Calculated properties

| Formula | Space group | Case | Functional | Remark | Result | experimental value |
|---|---|---|---|---|---|---|
| Ta5NbSi4 | P4/m | - | MS-B86bl | - | volume 15.6 Å³ per atom | - |
| Ag5Au3O8 | P-1 | - | MACE-MPA-0 (machine-learned potential) | - | shear modulus (Hill average) 18.04 GPa; Young's modulus (Hill average) 48.24 GPa; highest zone-centre vibration of the computed cell 532.4 cm⁻¹; energy of mixing from AuO and AgO in the C2/c structure -9.025 meV/atom; Poisson's ratio (Hill average) 0.337; longitudinal speed of sound in a polycrystal 2.981 km/s | - |
| Ni9MgGe2 | P4/mmm | neutral missing Ni atom (site 1 of 4), 48 atoms/cell | DFT (r2SCAN) | - | mean outward shift of the defect site's first shell of neighbours -0.012 Å; largest shift of a host atom 0.174 Å | - |
| AgIr2Mg6 | P-3m1 | (11-20)-oriented surface, 9.1 Å slab | r²SCAN+SOC | - | work function 3.97 eV | - |
| CuYSrSe3 | P21/m | (001)-oriented surface, 8.7 Å slab | hybrid DFT (HSE06) | - | ionization energy 5.32 eV | - |
| K2ScTlCl6 | R3 | Rb substituting for K (site 1 of 2), 1 in 8 | DFT (r2SCAN) | - | substitution energy -0.05 eV | - |
| VIn2ZnO6 | P1 | neutral vanadium-on-In antisite (site 1 of 2), 30 atoms/cell | DFT (r2SCAN) | - | net spin moment of the cell 5 μB; largest spin moment on one atom 1.461 μB | - |
| MgPd4PtGe | P4/mmm | - | PET-OMat-S (machine-learned potential) | - | volume 16.2 Å³ per atom | - |
| Zr4N | - | (110) slab, ~11 Å thick, outermost Zr replaced by Hf | hybrid DFT (HSE06) | - | work function 3.17 eV | - |
| AgPt4Te8 | I-4m2 | P dopant on a Te site (4-fold site), on 1 of 16 sublattice sites | DFT (r2SCAN) | - | substitution energy 0.15 eV | - |
| InPS3Se | P1 | - | DFT-PBEsol | - | formation energy -0.36 eV per atom | - |
| CuCo9WTa | R3m | - | r²SCAN+rVV10 | - | density of states within about 0.4 eV of the Fermi level 0.741 states/eV per atom; spin polarisation near the Fermi level -61.11 %; largest spin moment on one atom 1.632 μB | - |
| ReOCl4 | I4 | neutral missing Cl atom, 30 atoms/cell | hybrid DFT (HSE06) | - | theoretical widest gap near the Fermi level 1.539 eV; theoretical gap between filled and empty levels 1.539 eV; net spin moment of the cell 6 μB; largest spin moment on one atom 0.752 μB | - |
| AgPd2Hf | P4/mmm | - | PET-OMat-S (machine-learned potential) | - | shear modulus (Hill average) 40.62 GPa; Young's modulus (Hill average) 111.1 GPa; elastic constant C11 172.9 GPa; elastic constant C12 156.1 GPa; elastic constant C13 93.08 GPa; elastic constant C33 225.6 GPa | - |
| CuBaAs | P63/mmc | neutral As-on-Cu antisite, 24 atoms/cell | SG4 | - | density of states within about 0.4 eV of the Fermi level 0.225 states/eV per atom | - |
| SnInZn2Ba | P4/nmm | - | DFT-PBEsol | - | density of states within about 0.2 eV of the Fermi level 0.346 states/eV per atom | - |
| Fe4MnSc | F-43m | - | SCAN+rVV10 | - | density of states within about 0.4 eV of the Fermi level 1.046 states/eV per atom; spin polarisation near the Fermi level -30.20 %; largest spin moment on one atom 3.690 μB | - |
| In6AsSb5 | C2 | Se dopant on an As site, on 1 of 4 sublattice sites | DFT (r2SCAN) | - | theoretical gap between filled and empty levels 0.000 eV | - |
| L10 AuCu | P4/mmm | Ag substituting for Au, 25% Ag | DFT (r2SCAN) | - | lattice constant a 2.836 Å; lattice constant c 3.604 Å; mean distance from the doped site to its 12 nearest neighbours 2.743 Å; change in volume per atom -0.265 % | - |
| CrBO4 | I-4 | - | SevenNet-l3i5 (machine-learned potential) | - | lowest optical phonon at the zone centre (negative if imaginary) 143.7 cm⁻¹ | - |
| 4H-ZnS | - | - | MACE-MPA-0 (machine-learned potential) | - | volume 20.2 Å³ per atom | volume = 19.81 Å³/atom (4-layer polytype, diffraction) |
| Rb4CsI5 | Immm | (001)-oriented surface, 13.0 Å slab | HISS+SOC | doubtful: it includes the strain energy of another functional's geometry | surface energy 0.17 J/m² | - |
| PtAu2 | I4/mmm | neutral Pt-on-Au antisite, 27-atom cell, Pt-rich | DFT (r2SCAN) | - | formation energy 0.11 eV | - |
| LaHg2 | P6/mmm | - | DFT-PBEsol | - | density of states within about 0.2 eV of the Fermi level 0.693 states/eV per atom; mean Fermi velocity 5.570 10⁵ m/s | - |
| Cr5CuSe8 | I-4m2 | - | DFT-PBEsol | - | lattice constant a 7.308 Å; lattice constant c 10.30 Å | - |
| Ti3Ru8Al5 | I4mm | Zn substituting for Al (site 1 of 5), 1 in 10 | r²SCAN+D3(BJ) | - | substitution energy 1.81 eV | - |
| AlAu2Ba6 | Fmmm | (100)-oriented surface, 8.5 Å slab | r²SCAN+SOC | - | work function 2.44 eV | - |
| ZnLi4N2 | R-3m | (11-20)-oriented surface, 9.0 Å slab | HSEsol | - | theoretical smallest direct gap 2.266 eV | - |
| Cu8Sb | - | (110) slab, ~11 Å thick, outermost Cu replaced by Au | hybrid DFT (HSE06) | - | work function 5.35 eV | - |
| Fe15Si | Pm-3m | neutral Si-on-Fe antisite (site 1 of 4), 32 atoms/cell | WC | - | density of states within about 0.4 eV of the Fermi level 0.976 states/eV per atom; spin polarisation near the Fermi level 2.33 %; net spin moment of the cell 60.87 μB; largest spin moment on one atom 2.313 μB | - |
| Bi2Sr4O | I4mm | (100)-oriented surface, 5.0 Å slab | DFT (r2SCAN) | - | ionization energy 2.47 eV | - |
| Ni2Co3Fe2 | C2/m | - | DFT-PBEsol | - | density of states within about 0.2 eV of the Fermi level 0.920 states/eV per atom; spin polarisation near the Fermi level -58.35 %; shear modulus (Hill average) 101.9 GPa; Young's modulus (Hill average) 266.0 GPa; largest spin moment on one atom 2.571 μB; Poisson's ratio (Hill average) 0.305 | - |